Calculations on cubic perovskite SrCoO₃ (spins ferromagnetic) with MS2 yield a volume of 11 Å³ per atom. When SrCoO3 (Pm-3m) is measured, the volume is 11.23 Å³/atom (diffraction).